DFT results

| compound | space group | system | experiment | functional | remark | result |
|---|---|---|---|---|---|---|
| tetragonal BaLa₂N₂ | No. 139 | - | - | PET-MAD-S 1.6 (machine-learned potential) | - | elastic constant C11 79.49 GPa; elastic constant C12 88.39 GPa; elastic constant C13 18.19 GPa; elastic constant C33 52.43 GPa; elastic constant C44 11.79 GPa |
| monoclinic Hg₂MgMn₃Te₆ | No. 5 | - | - | HSE06 | - | largest spin moment on one atom 4.531 μB |
| tetragonal BSb₂Sc₄ | No. 139 | - | - | PET-OMAD-S (machine-learned potential) | - | volume 21.3 Å³ per atom |
| monoclinic C₆Cl₂N₂S₄ | No. 14 | at a pressure of 4 GPa | C6Cl2N2S4 (P21/c) at ambient pressure: volume 16.90 Å³/atom (293 K, diffraction) | rVV10 | - | volume 14.3 Å³ per atom |
| orthorhombic Co₂Fe₃MnNi₂ | No. 38 | at a pressure of 5 GPa | - | PBEsol | doubtful | lattice constant a 2.441 Å; lattice constant b 9.768 Å; lattice constant c 6.957 Å; density 9.163 g/cm³; mean distance to the nearest neighbour 2.409 Å; shortest distance from Fe to its first shell of neighbours 2.432 Å |
| cubic GaMgPt₂ | No. 225 | - | - | LDA | - | density of states within about 0.2 eV of the Fermi level 0.434 states/eV per atom; mean Fermi velocity 7.811 10⁵ m/s |
| rhombohedral C₁₁SiSn₂ | No. 160 | - | - | PET-MAD-S 1.6 (machine-learned potential) | - | lowest optical phonon at the zone centre (negative if imaginary) 45.15 cm⁻¹ |
| orthorhombic Mo₂Se₈VW | No. 44 | - | - | r2SCAN+D3(BJ) | - | density 7.210 g/cm³; mean distance to the nearest neighbour 2.508 Å; lattice constant a 3.306 Å; lattice constant b 25.73 Å; lattice constant c 5.732 Å; mean distance from the V site to its 6 nearest neighbours 2.485 Å |
| Ru4NiAl5 | C2/m | - | - | TM | - | density of states within about 0.2 eV of the Fermi level 0.485 states/eV per atom |
| monoclinic In₄S₂Se₃Te | No. 6 | at a pressure of 4.5 GPa | - | rev-vdW-DF2 | - | calculated band gap 0.00 eV |
| α-bismuth ferrite | - | shear strain of +5.4% between the [0001] and [112̄0] directions | BiFeO3 (perovskite): saturation moment per atom 0.01 μB (in a saturating field, 5 K, weak ferromagnetism of canted antiferromagnet, epitaxial film, SQUID magnetometry) | r²SCAN | - | net magnetic moment 0.00 μB per atom |
| Ni9AuBi2 | P4/mmm | - | - | TM | - | net magnetic moment 0.11 μB per atom |
| monoclinic AgCdKS₂ | No. 13 | - | - | r²SCAN | - | mean electron effective mass 0.48 electron masses |
| tetragonal BiIn₄Se₃ | No. 139 | - | - | PBEsol | - | volume 25.8 Å³ per atom |
| AuSbTe | C2/m | - | - | SCAN | doubtful: it includes the strain energy of another functional's geometry | formation energy -0.11 eV per atom |
| orthorhombic C₂GeMn₄Sc₂Si | No. 38 | - | - | PBEsol | - | net magnetic moment 0.45 μB per atom |
| tetragonal AgAl₃CoCu | No. 139 | - | - | PBEsol | - | elastic constant C33 154.2 GPa; elastic constant C44 84.17 GPa; Poisson's ratio (Hill average) 0.332; longitudinal speed of sound in a polycrystal 5.685 km/s; transverse speed of sound in a polycrystal 2.852 km/s; elastic Debye temperature 402.0 K |
| rhombohedral Ga₂N₇Sc₃Y₂ | No. 160 | (0001)-plane biaxial strain: +1.2% | - | HSE06 | - | calculated band gap 1.40 eV |
| Na2TiN2 | P-3m1 | - | - | r2SCAN+SOC | - | calculated band gap 0.00 eV |
| trigonal C₄Mo₂TaW | No. 156 | at a pressure of 1.5 GPa | - | LDA | - | density of states within about 0.2 eV of the Fermi level 0.347 states/eV per atom |
| monoclinic Al₂SSeTe | No. 8 | - | - | PBEsol | - | volume 25.9 Å³ per atom |
| cubic Cu₂PbSn₃ | No. 224 | - | - | HSE06 | - | calculated band gap 0.00 eV |
| cubic CrCs₂F₆Na | No. 225 | - | - | MACE-MPA-0 (machine-learned potential) | - | longitudinal speed of sound in a polycrystal 3.764 km/s; transverse speed of sound in a polycrystal 2.100 km/s; elastic Debye temperature 267.3 K |
| MgNiGaO4 | Imma | - | - | BEEF-vdW | - | calculated band gap 0.00 eV |